Calculated properties

With r²SCAN+rVV10, we obtain for CuSi(OH)6 [P1] (remark: the magnetic order is undecided) a max. atomic moment of 0.72 μB, a magnetic polarization J of 0.12 T and a ferromagnetic stabilization energy relative to the lowest competing magnetic order of 0.0 meV per magnetic atom.
With DFT (r2SCAN), we obtain for ordered LaHg1.5Cd0.5 [P6/mmm] a max. atomic moment of 0.12 μB, a magnetic polarization J of 0.03 T, a Fermi-level spin polarization magnitude of 25 % and a ferromagnetic stabilization energy relative to the lowest competing magnetic order of 4.8 meV per magnetic atom.
Calculations on Mn2Ni2GeTe [P-4m2] with DFT (r2SCAN) yield a max. atomic moment of 3.85 μB, a magnetic polarization J of 0.98 T, a Fermi-level spin polarization magnitude of 59 % and a ferromagnetic stabilization energy relative to the lowest competing magnetic order of 103 meV per magnetic atom.
With r²SCAN+U, we obtain for Ba4Fe3ZrO12 [Im-3] a max. atomic moment of 3.32 μB, a magnetic polarization J of 0.53 T and a ferromagnetic stabilization energy relative to the lowest competing magnetic order of 20.4 meV per magnetic atom.
With r²SCAN+U, we obtain for CsMnVO4 [F-43m] a max. atomic moment of 3.95 μB, a magnetic polarization J of 0.00 T and a ferromagnetic stabilization energy relative to the lowest competing magnetic order of -6 meV per magnetic atom.
Calculations on Ni3Fe2Te2O12 [R3] with DFT (r2SCAN) yield a max. atomic moment of 3.87 μB, a magnetic polarization J of 0.00 T and a ferromagnetic stabilization energy relative to the lowest competing magnetic order of -87 meV per magnetic atom.
Calculations on Pb2ReTcO6 [Fm-3m] with DFT (r2SCAN) yield a max. atomic moment of 1.44 μB and a magnetic polarization J of 0.00 T.
Experiment gives LiMnO2 (Pmmn) an ordered moment of 3.69 μB (for Mn, at 11 K, by neutron diffraction, on a powder). Calculations on LiMnO2 [P21/m] with r²SCAN+U+rVV10 yield a max. atomic moment of 3.29 μB, a magnetic polarization J of 0.00 T and a ferromagnetic stabilization energy relative to the lowest competing magnetic order of -79 meV per magnetic atom.
Calculations on Ba3CdN [P63/mmc] with DFT (r2SCAN) yield a max. atomic moment of 0.55 μB, a magnetic polarization J of 0.00 T, a Fermi-level spin polarization magnitude of 0.0 % and a ferromagnetic stabilization energy relative to the lowest competing magnetic order of -74 meV per magnetic atom.
With r²SCAN+rVV10, we obtain for Rb2CuHgBr6 [C2/c] a max. atomic moment of 0.49 μB, a magnetic polarization J of 0.00 T and a ferromagnetic stabilization energy relative to the lowest competing magnetic order of -3 meV per magnetic atom.
With DFT (r2SCAN), we obtain for Lu2ZnMnO6 [P21/c] a max. atomic moment of 2.50 μB, a magnetic polarization J of 0.33 T and a ferromagnetic stabilization energy relative to the lowest competing magnetic order of 1 meV per magnetic atom.
As measured, MnCoSi (TiNiSi type, Pnma) has an ordered moment of 3 μB (for Mn, approximate). Calculations on Ni2In-type MnCoSi with r²SCAN+rVV10 yield a max. atomic moment of 3.24 μB, a magnetic polarization J of 0.00 T, a Fermi-level spin polarization magnitude of 0.0 % and a ferromagnetic stabilization energy relative to the lowest competing magnetic order of -27 meV per magnetic atom.
With DFT (PBE), we obtain for Li5AgO3 [R-3m] a max. atomic moment of 0.42 μB, a magnetic polarization J of 0.03 T, a Fermi-level spin polarization magnitude of 74 % and a ferromagnetic stabilization energy relative to the lowest competing magnetic order of 0.0 meV per magnetic atom.
Calculations on ThFeNi2Pt2 [Cm] with DFT (r2SCAN) yield a max. atomic moment of 3.10 μB, a magnetic polarization J of 0.48 T, a Fermi-level spin polarization magnitude of 51 % and a ferromagnetic stabilization energy relative to the lowest competing magnetic order of 27 meV per magnetic atom.
Calculations on (ClO2)RuF6 [P2/c] with r²SCAN+rVV10 yield a max. atomic moment of 1.57 μB, a magnetic polarization J of 0.00 T and a ferromagnetic stabilization energy relative to the lowest competing magnetic order of -3 meV per magnetic atom.
Calculations on Be2CoBO3F3 [Cm] with r²SCAN+U+rVV10 yield a max. atomic moment of 2.59 μB, a magnetic polarization J of 0.00 T and a ferromagnetic stabilization energy relative to the lowest competing magnetic order of -2 meV per magnetic atom.
With r²SCAN+U, we obtain for TiVClF5 [P1] a max. atomic moment of 2.15 μB, a magnetic polarization J of 0.31 T and a ferromagnetic stabilization energy relative to the lowest competing magnetic order of 9.6 meV per magnetic atom.
Calculations on TlFeCrF6 [I-4m2] with PBE+U yield a max. atomic moment of 3.45 μB, a magnetic polarization J of 0.60 T and a ferromagnetic stabilization energy relative to the lowest competing magnetic order of 6 meV per magnetic atom.
With r²SCAN+U, we obtain for BaLaFe2O6 [P4/mmm] (remark: the magnetic order is undecided) a max. atomic moment of 3.76 μB, a magnetic polarization J of 0.86 T, a Fermi-level spin polarization magnitude of 100 % and a ferromagnetic stabilization energy relative to the lowest competing magnetic order of 3 meV per magnetic atom.
With DFT (r2SCAN), we obtain for Na2CoP2O7 [P42/mnm] a max. atomic moment of 2.46 μB, a magnetic polarization J of 0.00 T and a ferromagnetic stabilization energy relative to the lowest competing magnetic order of -9 meV per magnetic atom.
Calculations on Ru4Rh3Pt9 [Pm-3m] with DFT (r2SCAN) yield a max. atomic moment of 1.27 μB, a magnetic polarization J of 0.00 T, a Fermi-level spin polarization magnitude of 0.0 % and a ferromagnetic stabilization energy relative to the lowest competing magnetic order of -24 meV per magnetic atom.
Calculations on Ba3Co2O6(O2) [P2/m] with r²SCAN+U yield a max. atomic moment of 0.94 μB, a magnetic polarization J of 0.00 T and a ferromagnetic stabilization energy relative to the lowest competing magnetic order of -5.6 meV per magnetic atom.
In the lab, LaMnPO (P4/nmm) shows an ordered moment of 3.28 μB (ZrCuSiAs type tetragonal, powder, for Mn, neutron diffraction). Calculations on LaMnPO [P4/nmm] with DFT (r2SCAN) yield a max. atomic moment of 3.72 μB, a magnetic polarization J of 0.00 T and a ferromagnetic stabilization energy relative to the lowest competing magnetic order of -534 meV per magnetic atom.
Calculations on LiMn2Ir4Si2 [I4/mmm] with DFT (r2SCAN) yield a max. atomic moment of 3.59 μB, a magnetic polarization J of 0.00 T, a Fermi-level spin polarization magnitude of 0.0 % and a ferromagnetic stabilization energy relative to the lowest competing magnetic order of -241.7 meV per magnetic atom.
Calculations on Fr2KMnO4 [P21/m] with r²SCAN+U yield a max. atomic moment of 1.54 μB, a magnetic polarization J of 0.00 T and a ferromagnetic stabilization energy relative to the lowest competing magnetic order of -1 meV per magnetic atom.
With DFT (r2SCAN), we obtain for ordered Ba0.5Sr0.5FeO3 [P4/mmm] (remark: the magnetic order is undecided) a max. atomic moment of 3.23 μB, a magnetic polarization J of 0.79 T, a Fermi-level spin polarization magnitude of 54 % and a ferromagnetic stabilization energy relative to the lowest competing magnetic order of 3 meV per magnetic atom.
With DFT (r2SCAN), we obtain for Pb2LuOsO6 [P21/c] a max. atomic moment of 1.31 μB, a magnetic polarization J of 0.00 T and a ferromagnetic stabilization energy relative to the lowest competing magnetic order of -73 meV per magnetic atom.
Calculations on Mg3Fe3O4(BO3)2 [P2/m] with DFT (r2SCAN) (remark: the magnetic order is undecided) yield a max. atomic moment of 3.82 μB, a magnetic polarization J of 0.34 T, a Fermi-level spin polarization magnitude of 50 % and a ferromagnetic stabilization energy relative to the lowest competing magnetic order of -26 meV per magnetic atom.
Calculations on Li3Mn2OsO6 [C2/m] with r²SCAN+U yield a max. atomic moment of 4.16 μB, a magnetic polarization J of 0.69 T and a ferromagnetic stabilization energy relative to the lowest competing magnetic order of -71 meV per magnetic atom.
Calculations on MnFeO3(OH) [Pc] with r²SCAN+U yield a max. atomic moment of 3.92 μB, a magnetic polarization J of 0.00 T and a ferromagnetic stabilization energy relative to the lowest competing magnetic order of -59.7 meV per magnetic atom.
With DFT (r2SCAN), we obtain for PaNi [Fd-3m] a max. atomic moment of 0.71 μB, a magnetic polarization J of 0.33 T, a Fermi-level spin polarization magnitude of 82 % and a ferromagnetic stabilization energy relative to the lowest competing magnetic order of 30 meV per magnetic atom.
With DFT (r2SCAN), we obtain for BaCe2YbO6 [R3] a max. atomic moment of 0.67 μB, a magnetic polarization J of 0.00 T, a Fermi-level spin polarization magnitude of 100 % and a ferromagnetic stabilization energy relative to the lowest competing magnetic order of -2 meV per magnetic atom.